Crystal & Space group & System & Functional & Average volume per atom [Å³/atom] & lab value \\
\hline
Ge$_4$SSe$_3$ & Pm, #6 & - & rVV10 & 24.4 & - \\
KGaSnO$_4$ & P6$_3$, #173 & - & MACE-MPA-0+D3(BJ) (machine-learned potential) & 18.4 & - \\
Y$_6$ScInN$_8$ & C2/m, #12 & +4.5% uniaxial strain along [100] & SevenNet-0 (machine-learned potential) & 14.6 & - \\
Ti$_4$Co$_7$Ge$_6$ & Im$\bar{3}$m, #229 & at 8 GPa & PBEsol & 12.2 & - \\
CaZnAsI & Pmm2, #25 & - & PBEsol & 33.9 & - \\
GaAlN2 & R3m & - & PET-OMat-S (machine-learned potential) & 11.2 & - \\
InBN$_2$ & Amm2, #38 & - & LDA & 11.3 & - \\
PbHgS$_2$ & R$\bar{3}$m, #166 & - & r2SCAN & 23.7 & - \\
zinc-blende silver bromide & - & +1.5% biaxial strain in the (001) plane & SevenNet-0 (machine-learned potential) & 31.6 & unstrained AgBr (Fm-3m): volume 24.07 Å³/atom (diffraction) \\
FeCoB$_2$ & P2$_1$/m, #11 & +1.5% uniaxial strain along [001] & MACE-MPA-0 (machine-learned potential) & 7.8 & - \\
2H-AgNiO2 & P63/mmc & - & PBE & 11.7 & AgNiO2 (R-3m): volume 11.45 Å³/atom (diffraction) \\
ZrTi$_3$O$_8$ & C222, #21 & +1.2% biaxial strain in the (100) plane & PET-OMat-S (machine-learned potential) & 12.6 & - \\
MgPt & R$\bar{3}$m, #166 & - & PBEsol & 15.9 & - \\
cubic cesium lead fluoride & - & - & PBE & 23.6 & volume 21.77 Å³/atom (diffraction) \\
CdZnTe$_2$ & R3m, #160 & -1.2% biaxial strain in the (0001) plane & PET-OMat-S (machine-learned potential) & 32.3 & - \\
KRbBi$_2$F$_8$ & P2/m, #10 & - & SevenNet-0+D3(BJ) (machine-learned potential) & 17.8 & - \\
HfSi$_3$CGe$_3$ & Pmm2, #25 & - & PET-OMat-S (machine-learned potential) & 20.0 & - \\
Ag$_6$Cr$_2$O$_8$BrCl & P4mm, #99 & -2% uniaxial strain along [100] & PET-MAD-S 1.6+D3(BJ) (machine-learned potential) & 15.8 & - \\
Ga$_5$AlPAs$_5$ & P3m1, #156 & - & PBE & 23.2 & - \\
AgFeInF6 & P321 & - & PBE+U & 14.9 & - \\
InAlPAs & Pm & +3% uniaxial strain along [010] & PET-OMAD-S+D3(BJ) (machine-learned potential) & 23.6 & - \\
C2/c ferrous metasilicate clinopyroxene & - & no spin & PBEsol & 10.7 & FeSiO3 (Pbca): volume 10.94 Å³/atom (diffraction) \\
W$_3$MoO$_{12}$ & Cm, #8 & at 10 GPa & CHGNet 0.3.0 (machine-learned potential) & 13.7 & - \\
CdZnO$_2$ & P3m1, #156 & +0.75% biaxial strain in the (0001) plane & LDA & 13.5 & - \\
Sc$_3$Y$_2$AlN$_6$ & P3m1, #156 & - & PBE & 14.5 & - \\
Cd$_4$MnS$_5$ & R3m, #160 & - & WC & 24.3 & - \\
Sr$_2$Pt$_5$Cd$_5$ & P$\bar{6}$m2, #187 & - & PBE & 21.7 & - \\
Ga$_2$BC$_2$ & I4/mmm, #139 & - & PBE & 11.2 & - \\
B$_6$PSb$_5$ & P3m1, #156 & - & TPSS & 17.2 & - \\
tungsten disulfide (WS$_2$) & Pa$\bar{3}$, #205 & - & LDA & 16.4 & WS2 (R3m): volume 17.74 Å³/atom (diffraction) \\
RbKCrF6 & P63mc & - & PBE+U & 16.8 & - \\
akimotoite (magnesium metasilicate) & R$\bar{3}$, #148 & - & SevenNet-0 (machine-learned potential) & 9.1 & volume 8.75 Å³/atom (diffraction) \\